Simulation summary

LaCuN<sub>3</sub> (space group R-3m), at the lattice parameters of LaCuO<sub>3</sub> by PBEsol+DMFT => largest persistent d-electron local moment in the paramagnet 0.014 Bohr magnetons, largest instantaneous d-shell magnetic moment 0.674 Bohr magnetons, QP mass enhancement 1.003
PdAu3Sn6 (space group P3m1) by optB86b-vdW (remark: doubtful: it includes the strain energy of another functional's geometry) => ΔH<sub>f</sub> -0.24 eV atom⁻¹
K3ErV2O8 (space group P-3m1) by DFT-PBEsol => cell volume per atom 16.0 Å³/atom; vs measured: volume = 16.26 Å³/atom (293 K, diffraction)
In<sub>7</sub>AlSb<sub>8</sub> (space group Pmm2), uniaxial strain ε = -1.5% along [001] by DFT (r2SCAN) (remark: doubtful: the cell's symmetry or starting geometry may have kept it from a lower structure) => avg. transverse strain ε<sub>T</sub> 0.196 %